Computed values

formula & symmetry & system & method & remark & result & experiment \\
\hline
Na3Co(CO3)2Cl & Fd-3 & - & r²SCAN+U & - & magnetization M 0.00 μB/atom & - \\
Fe6AlGe & P4/mmm & - & r²SCAN+SOC & - & mL(Al) with spins along the c direction -0.002 Bohr magnetons; Al orbital magnetic moment (spin quantization axis along a) -0.003 Bohr magnetons & - \\
CsBa2Ta3O10 & P4/mmm & W on Ta's site, site 2h at 0.5 0.5 0.21 & r²SCAN with HSE06 band edges & further charges may be stable & donor level (+/0) below Ec 0.37 eV & - \\
AlP0.0625Sb0.9375/InAs0.125P0.5625Sb0.3125 on GaSb(001) & - & - & HSE06+SOC & - & conduction-band edge of InAs0.125P0.5625Sb0.3125 above that of AlP0.0625Sb0.9375 -0.997 eV; calculated Eg(InAs0.125P0.5625Sb0.3125) 0.515 eV & - \\
alpha-quartz GeO2 & - & Y_Ge-P_Ge & HSE06 hybrid DFT & shallow levels aren't counted & lowest stable net charge 0 e & - \\
AuBO3 & P21/c & - & r²SCAN+rVV10 & - & magnitude of e²qQ/h at the B site 2.58 MHz; highest-frequency B NQR line 1.34 MHz & - \\
La3IrPd2Sn3 & P-62m & - & r2SCAN meta-GGA & - & electric field gradient asymmetry η at the lanthanum nucleus 0.14; EFG tensor eigenvalue Vzz for Ir 3.31 ×10²¹ V/m²; electric field gradient asymmetry η at the iridium nucleus 0.00 & - \\
kesterite Cu2ZnGeSe4 & - & - & GW (G₀W₀@r²SCAN) & - & calculated min. direct gap 0.91 eV; calculated band-gap energy (incl. SOC) 0.88 eV; calculated lowest direct bandgap including spin-orbit interaction 0.88 eV & band gap = 1.38 eV (powder, diffuse reflectance) \\
Ca2IrSi2 & P4/mbm & - & r2SCAN meta-GGA & - & EFG tensor eigenvalue Vzz for Ir 38.6 ×10²¹ V/m²; electric field gradient asymmetry η at the iridium nucleus 0.00 & - \\
TiMnB4 & P6/mmm & - & r²SCAN+SOC & - & mL(Mn) with spins along the c direction 0.012 Bohr magnetons; Mn orbital magnetic moment (spin quantization axis along a) 0.003 Bohr magnetons & - \\
Na3Au2Sn4 & C2/m & 197Au Mössbauer spectroscopy & r2SCAN meta-GGA & - & nuclear quadrupole splitting of Au 4.14 mm/s; EFG tensor eigenvalue Vzz for Au 39.0 ×10²¹ V/m²; electric field gradient asymmetry η at the gold nucleus 0.08 & - \\
Cs3IrF7 & P4/mbm & - & r2SCAN meta-GGA & - & magnitude of ms(Ir) with SOC 0.10 Bohr magnetons; spin contribution to the total magnetic moment with SOC 0.21 μB per formula unit & - \\
Mn4FeCo10Ge5 & R-3m & - & r²SCAN+SOC & - & mL(Fe) with spins along the c direction 0.045 Bohr magnetons; Fe orbital magnetic moment (spin quantization axis along a) 0.044 Bohr magnetons & - \\
hexagonal BeO(10-10)/cubic PbS(100) & - & - & r²SCAN+rVV10 with HSE06 band edges & this method missed its lab check & conduction-band edge of BeO above that of PbS 5.62 eV & - \\
scheelite LuVO4 & - & Lu_V, in the growth that favours it most & r²SCAN with HSE06 band edges & - & energy of formation for net charge +3 with the electron chemical potential at the VBM 0.62 eV; energy of formation for net charge +1 with the electron chemical potential at the VBM 3.14 eV; energy of formation for net charge -1 with the electron chemical potential at the VBM 5.23 eV; energy of formation for net charge -2 with the electron chemical potential at the VBM 6.85 eV & - \\
chalcopyrite MgGeAs2(001)/cubic Ge(100), fit 3 & - & - & r²SCAN+rVV10 & this method missed its lab check & conduction-band edge of MgGeAs2 above that of Ge 0.37 eV & - \\